Heusler Ru2MnGa in Fm-3m was studied in r2SCANh, where its lattice constant a equals 5.962 Å. Experimentally, it has a = 5.992 Å (L21, 298 K).
beta-trigermanium tetranitride in P6$_{3}$/m was studied in r2SCAN, where its cohesive energy equals 4.52 eV per atom.
Within HSEsol, cubic perovskite strontium metagermanate is found to have a bulk modulus of 209 GPa. When it is measured, the bulk modulus is 194 GPa (powder X-ray diffraction in a diamond anvil cell).
spinel MnCr2S4 in Fd-3m was studied in HSE06, where its lattice constant a equals 10.152 Å. Experimentally, it has a = 10.07 Å (spinel).
Within r2SCANh, tetragonal CuFeS$_{2}$ (copper iron disulfide) in I$\bar{4}$2d is found to have a Debye temperature of 326 K. As measured, it has a Debye temperature of 294 K (chalcopyrite).
sursassite (Mn$_{2}$Al$_{3}$Si$_{3}$O$_{11}$(OH)$_{3}$) was studied in HSE06, where its calculated least direct gap equals 5.19 eV.
orthorhombic BaGd$_{2}$ZnO$_{5}$ in Pnma was studied in HSEsol (remark: in its own antiferromagnetic order), where its net magnetic moment equals 0.00 μB/atom.
Within HSE06+D3, wurtzite MgTe in P63mc is found to have a volume of 32.1 Å³/atom. In the lab, it shows a volume of 33.00 Å³/atom (diffraction).
Within PBE0, zinc-blende AlAs in F-43m is found to have an isotropic shear modulus of 44.8 GPa, an isotropic Young's modulus of 112 GPa, an isotropic Poisson's ratio of 0.254, an elastic constant C11 of 117 GPa, an elastic constant C12 of 55.8 GPa and an elastic constant C13 of 55.8 GPa. When AlAs (F-43m) is measured, the shear modulus is 42.4 GPa, the Young's modulus is 116 GPa, the Poisson's ratio is 0.27, the C11 is 120.5 GPa (cubic, 298 K) and the C12 is 57 GPa.
rutile cobaltous fluoride was studied in PBE+D3 (remark: D3 may have made this false), where its calculated band gap equals 0.54 eV.
orthorhombic Eu$_{3}$In$_{2}$P$_{4}$ in Pnnm was studied in r2SCAN+rVV10, where its formation energy equals -1.06 eV/atom.
P-phase sodium metaniobate was studied in rVV10, where its formation energy equals -2.71 eV/atom. In the lab, it shows a formation enthalpy of -1315.9 kJ/mol (298 K).